Simulation summary

1. NaZnSb (P4/nmm), +1.5% biaxial strain in the (001) plane: r²SCAN lattice parameter along the a axis 4.488 angstrom, unit-cell parameter c 7.346 angstrom, calculated density 4.717 g/cm³, average distance from each atom to its closest neighbor 2.922 angstrom, shortest Sb–neighbor distance in the first coordination shell 2.776 angstrom, longest Sb–neighbour distance in the first coordination sphere 2.776 angstrom [lab value: unstrained NaZnSb (P4/nmm): a = 4.442 Å]
2. CdTiTeO₆ (P3̄1m): TM average DOS within approximately ±0.4 eV of the Fermi level 0.396 states/eV per atom
3. Co₂PtNi₂Al₃ (Pmm2): r²SCAN (remark: doubtful: it includes the strain energy of another functional's geometry) E_f -0.4 eV per atom
4. CrNb₂CN₂ (P3̄m1): MACE-MPA-0 (machine-learned potential) (remark: without LO-TO splitting) highest optical phonon frequency at Γ 453 cm⁻¹
5. Ti₂W₂C₃ (R3̄m): optB88-vdW (remark: doubtful: it includes the strain energy of another functional's geometry) E_f -0.4 eV per atom
6. HfPd₄In₃ (R3̄m): PBEsol (remark: without LO-TO splitting) highest optical phonon frequency at Γ 159 cm⁻¹
7. fcc Ar: HSE06+D3 V/N 44 Å^3/atom
8. Mg₄WTe₃O₁₆ (C2), -3% biaxial strain in the (001) plane, other dimensions held: PBEsol (remark: doubtful: two programs disagree under PBEsol) E_strained − E_unstrained 22.12 meV atom⁻¹
9. InGa₆Sb₇ (R3): MACE-MPA-0+D3(BJ) (machine-learned potential) V/N 29 Å^3/atom
10. Pb₄SSeTe₂ (P4/mmm): LDA (remark: doubtful: the gap is so narrow that the bands may be crossed or inverted) calculated VBM–CBM gap 0.0 eV
11. Ac₂HfN₂S₂ (I4/mmm): PBEsol lowest zone-centre optic mode frequency (negative when imaginary) 74.18 cm⁻¹
12. Pd₃Zn₈ (C2/m): PET-OMat-S (machine-learned potential) G_VRH 35.08 GPa, E_Hill 95.26 GPa, Poisson's ratio (Voigt–Reuss–Hill average) 0.357, longitudinal sound velocity vl (polycrystalline) 4.248 km s⁻¹, transverse wave speed cT in a polycrystalline solid 2.001 km s⁻¹, elastic-constant Debye temperature TD 274.9 K
13. fergusonite LuNbO4 (C2/c): HSE06 calculated smallest direct gap 5.420 eV, hole effective mass (harmonic mean over directions) 1.685 m0
14. C₈H₆IN (P1̄): HSE06+D3 CBM effective mass 2.84 m0
15. YB₆ (Pm3̄m), +1% uniaxial strain along [111]: mBEEF average DOS within approximately ±0.2 eV of the Fermi level 0.118 states/eV per atom, E_strained − E_unstrained 0.283 meV atom⁻¹, uniaxial stress σ (positive in tension) 1.004 GPa
16. ordered Hf₀.₈Zr₀.₂Ni (P4/mmm): PET-OMat-S (machine-learned potential) G_VRH 30.60 GPa, E_Hill 85.61 GPa, C11 172.6 GPa, C12 128.0 GPa, C13 123.6 GPa, C33 176.4 GPa
17. VAu (P21/m): MACE-MPA-0 (machine-learned potential) (remark: doubtful) V/N 16 Å^3/atom
18. Ge₃C₄ (C2/m): PET-OMAD-S (machine-learned potential) V/N 11 Å^3/atom
19. Sr₂FeTaO₆ (P4/mmm): PBEsol+DMFT largest long-lived d-shell local moment in the paramagnetic state 4.597 Bohr magnetons, instantaneous d-shell moment (maximum over sites) 4.637 Bohr magnetons
20. PdCu₂Al₃ (P4/mmm), +1.6% biaxial strain in the (001) plane, other dimensions held: revTPSS average DOS within approximately ±0.2 eV of the Fermi level 0.256 states/eV per atom
21. MoVTe4 (P-3m1), +2% biaxial strain in the (0001) plane, other dimensions held: SCAN+rVV10 magnetic moment per atom 0.2 Bohr magnetons per atom
22. Mn₄VFeTi₂N₂ (I4/mmm): PET-OMat-S (machine-learned potential) (remark: without LO-TO splitting) highest optical phonon frequency at Γ 676 cm⁻¹
23. Ti₂Mo₅Co (Pmmm): HSE06 calculated VBM–CBM gap 0.0 eV
24. FeCu₃ (I4/mmm), on the lattice of FeIr3: r²SCAN C12 54.56 GPa, C13 49.96 GPa, C33 79.62 GPa, C44 40.40 GPa, maximum site-projected spin moment 3.354 Bohr magnetons, Poisson's ratio (Voigt–Reuss–Hill average) 0.303
25. Li₉BiSb₂ (Immm): DD-r²SCANH (remark: doubtful: the step to a band edge, which was taken from another method's bands, may not hold here) calculated VBM–CBM gap 1.4 eV
26. Ti₂Pt₃ (Cmcm): EAM (force field) V/N 16 Å^3/atom
27. Ba₂Sr₂TiGeS₈ (Pm): PBEsol E_f -1.7 eV per atom
28. Mg₃HfAu₄ (P4/mmm): HSE06 (remark: without LO-TO splitting) highest optical phonon frequency at Γ 261 cm⁻¹
29. Ba₃CdO₄ (Amm2), on the lattice of Ba3PbO4: Hartree-Fock median photon energy hν for optical transitions 17.31 eV
30. Cu₃Pd₃In₂SnSb (Pm): r²SCAN shortest Sb–neighbor distance in the first coordination shell 2.471 angstrom, longest Sb–neighbour distance in the first coordination sphere 2.952 angstrom
31. NiMnSb₂O₈ (Cmmm): r²SCAN calculated density 6.302 g/cm³, average distance from each atom to its closest neighbor 1.939 angstrom, lattice parameter along the a axis 6.367 angstrom, b-axis lattice constant 6.524 angstrom, unit-cell parameter c 6.154 angstrom, mean Ni-site bond distance (CN = 6) 2.026 angstrom
32. SiS2 (C2/m): r²SCAN+rVV10 (remark: doubtful: it includes the strain energy of another functional's geometry) E_f -0.6 eV per atom [lab value: SiS2 (Ibam): formation enthalpy = -250.6 kJ/mol (298 K)]